With DFT-PBEsol, we obtain for W2Zr3 in I4/mmm (+0.8% uniaxial strain along [001]) a computed band gap E_g of 0.0 eV. With DD-r²SCANH, we obtain for KPN2 in Fd-3m a computed band gap E_g of 4.9 eV. When unstrained SiO2 (amorphous, fused silica) is measured, the band gap is 9.0 eV (298 K). With hybrid DFT (HSE06), we obtain for moganite (SiO2) (+1.5% uniaxial strain along [100]) a computed band gap E_g of 7.7 eV. Calculations on AuNi2ZrHf in Cmmm (-1% biaxial strain in the (001) plane) with revTPSS yield a computed band gap E_g of 0.0 eV. Calculations on FeNaRb2Br6 in Immm (spins 120° spiral) with B3LYP yield a computed band gap E_g of 2.5 eV. In experiments on unstrained Si3N4 (P31c), the optical gap is 5.6 eV (powder, diffuse reflectance edge). With DFT (r2SCAN), we obtain for α-Si3N4 (+1.8% shear strain between [0001] and [11-20]) a computed band gap E_g of 5.3 eV. With rev-vdW-DF2, we obtain for ordered Hf0.5Ti2.5C2 in P3m1 (at 12 GPa) a computed band gap E_g of 0.0 eV. With DFT (LDA), we obtain for C50H56F4N4O2 in P-1 a computed band gap E_g of 0.4 eV. Calculations on ordered Ba0.25Ca0.75O in Cmmm (at 4.5 GPa) with hybrid DFT (HSE06) yield a computed band gap E_g of 4.3 eV. Calculations on Pt3YB2 in P6/mmm with AM05 yield a computed band gap E_g of 0.0 eV. With MVS, we obtain for Fe2WNb3 in P4/mmm (spins alternating (100) planes) a computed band gap E_g of 0.0 eV. With DFT-PBEsol, we obtain for VCuTe2 in P21/m (spins up-down-up-down) a computed band gap E_g of 0.0 eV. Calculations on NiFeCo2S6 in R3 (+1.5% uniaxial strain along [0001], other dimensions held) with DFT (LDA) yield a computed band gap E_g of 0.0 eV. Measurements on unstrained PdTe2 (C6, P-3m1) find a band gap of 0 eV (a metal, no gap). Calculations on 1T-PdTe2 (+3% biaxial strain in the (10-10) plane) with DFT (LDA) yield a computed band gap E_g of 0.0 eV. With hybrid DFT (HSE06), we obtain for Y5HfN6 in C2/m a computed band gap E_g of 0.0 eV. In the lab, MoCaO4 (I41/a) at ambient pressure shows a band gap of 3.87 eV (powder, optical band gap). With DFT (r2SCAN), we obtain for MoCaO4 in I41/a (at 16 GPa) a computed band gap E_g of 3.7 eV. With B3LYP, we obtain for InAl5As3P3 in P3m1 (-2.25% uniaxial strain along [11-20]) a computed band gap E_g of 1.7 eV. With DFT (LDA), we obtain for SnTe2 in P-6m2 a computed band gap E_g of 0.0 eV. Calculations on Zr6CSb in R-3 with HISS yield a computed band gap E_g of 0.0 eV. With OFR2, we obtain for CuTiHf in P4/nmm (+1.5% biaxial strain in the (110) plane) a computed band gap E_g of 0.0 eV. With DFT-PBEsol, we obtain for Ge10SiC in Cm (at 2 GPa) a computed band gap E_g of 0.0 eV. With r²SCANh, we obtain for HfCdF6 in P4/mmm (P4/mmm order with 33% unlike pairs) a computed band gap E_g of 0.9 eV. Calculations on CeAsSb in P4/nmm (on the lattice of UAsSb) with DFT-PBEsol yield a computed band gap E_g of 0.0 eV. With GW (G0W0 from HSE06), we obtain for Ga2SSeTe in Cm a computed band gap E_g of 2.0 eV.